- hcp Ni (P6$_{3}$/mmc, hexagonal), uniaxial ε_[1$\bar{1}$00] = +1.6%, ε$_{⊥}$ = 0: DFT (LDA) net moment 0.65 μB/atom; vs experiment: unstrained Ni (Fm-3m): saturation moment per atom 0.6 μB (bulk)
- HfCoPtSi2 (I-4m2): DFT (LDA) density of states at the Fermi level 0.532 states/eV per atom
- 4H-SiC, +1.6% axial strain in the [1$\bar{1}$00] direction: DFT (PBEsol) lowest optical phonon at the zone centre (negative if imaginary) 186.4 cm⁻¹
- Pt4CoAl3 (P3m1): PET-OMat-S (machine-learned potential) volume 14.7 Å³/atom
- VHfCN (P4/mmm), +2% biaxial strain in the (001) plane: DFT (r2SCAN) density of states within about 0.2 eV of the Fermi level 0.399 states/eV per atom, mean Fermi velocity 4.348 10⁵ m/s
- NiSi$_{2}$ (Fm$\bar{3}$m, cubic): DFT (PBE) (remark: without LO-TO splitting) top optical phonon 312 cm-1
- ordered InSe$_{0.75}$S$_{0.25}$ (P3m1, trigonal): PBE+D3(BJ) volume 28.4 Å³/atom
- LaNbO4 (I41/a): DFT (PBEsol) volume 13.8 Å³/atom; vs experiment: LaNbO4 (C2/c): volume 13.85 Å³/atom (diffraction)
- Ga$_{2}$AlN$_{3}$ (P3m1, trigonal), +0.8% axial strain in the [0001] direction: DFT (PBEsol) (remark: without LO-TO splitting) top optical phonon 737 cm-1
- antifluorite Mg$_{2}$Sn (Fm$\bar{3}$m, cubic): DFT (r2SCAN) computed band gap 0.22 eV; vs experiment: band gap 0.33 eV (0 K, indirect)
- CdZn3S3Se (Pm): WC mean electron mass 0.13 m_e
- YSc$_{4}$InN$_{6}$ (P4mm, tetragonal): DFT (PBEsol) energy of formation -1.64 eV/atom